Computed values

monoclinic Se4 Sn1 Ta1 (P2/m, monoclinic), freestanding sheet, N = 2 layers / r2SCAN / work function φ: 5.40 eV
C54-TiSi2(0 1 0), d_slab = 8.2 Å / PBE / work function φ: 4.49 eV [lab value: TiSi2 (Fddd): work function = 4.1 eV]
MnCu2 (P-3m1), (0001) surface, 18.7 Å film / PBE (remark: doubtful) / work function φ: 4.98 eV
FeSe (P4/nmm), sheet, 1 layer / vdW-DF-C09 (remark: doubtful) / work function φ: 4.45 eV [lab value: FeSe (P4/nmm): work function = 5.05 eV (on the (001) face, by laser photoemission, on a cleaved crystal)]
orthorhombic Fe1 Mn1 Ni1 Pd1(1 1 0) (Pmm2, orthorhombic), d_slab = 4.3 Å / LDA / work function φ: 4.76 eV
orthorhombic Pt1 Sn4(0 0 1) (Ccce, orthorhombic), d_slab = 9.6 Å / PBE / work function φ: 4.21 eV [lab value: Pt1 Sn4 (orthorhombic Pt1 Sn4, Ccce): work function = 4.7 eV (film, (010) face, photoemission secondary electron cut-off)]
hexagonal Ge1 Ru1 Sc1(10-10) (P-62m, hexagonal), d_slab = 17.8 Å / r2SCAN / work function φ: 3.99 eV
anti-K2NiF4-type Ca4As2O(1 0 0), d_slab = 11.2 Å / PBEsol / work function φ: 2.95 eV
ZrGa2-type TiAl2(1 0 0), d_slab = 5.9 Å / PBEsol / work function φ: 4.25 eV
P1 Sn1, (100) slab, ca. 12 Å thick, outermost tin exchanged for indium / PBEsol / work function φ: 4.56 eV
D022 TiAl3 (I4/mmm), (100) surface, 3.8 Å film / r2SCAN / work function φ: 4.34 eV
NiAs-type ZrTe(11-20), d_slab = 7.5 Å / PBE / work function φ: 3.80 eV
TaMoN (P4/nmm), (100) surface, 4.6 Å film / PBEsol / work function φ: 4.18 eV
trigonal Cu2 Pt1(11-20) (P-3m1, trigonal), d_slab = 4.0 Å / PBE / work function φ: 4.84 eV
orthorhombic ordered Zr0.25Ti1.75N(0 1 0) (Amm2, orthorhombic), d_slab = 3.5 Å / revPBE / work function φ: 2.99 eV
orthorhombic ordered Hf0.5Ti0.5Si(1 0 0) (Pmn21, orthorhombic), d_slab = 7.4 Å / PBEsol / work function φ: 3.83 eV
IrPtSi2 (Pmc21), (010) surface, 18.2 Å film / PBE / work function φ: 4.70 eV
tetragonal Ca1 Ga3 Si1(1 0 0) (I4mm, tetragonal), d_slab = 6.8 Å / PBE+D3 / work function φ: 3.96 eV
P1 Si1, V_{P}^0 center (site 1 of 3) in a sheet, simulation box of 36 atoms / PBEsol (remark: doubtful: the k-mesh, or the interpolation on it, may be too coarse) / work function φ: 5.11 eV
L12 LaSn3(1 1 1) (Pm-3m, cubic), d_slab = 8.3 Å / PBE / work function φ: 3.75 eV
monoclinic Co1 Cu5 Pt1(0 1 0) (Cm, monoclinic), d_slab = 6.5 Å / PBEsol / work function φ: 4.63 eV
trigonal Cr1 Se1 Te1 (P3m1, trigonal), freestanding sheet, N = 3 layers / rev-vdW-DF2 (remark: doubtful) / work function φ: 5.21 eV
GeBiTe2 (R-3m), (11-20) surface, 8.3 Å film / PBEsol / work function φ: 4.20 eV
orthorhombic C2 N3 Ti5(0 1 0) (Immm, orthorhombic), d_slab = 8.5 Å / PBE / work function φ: 3.33 eV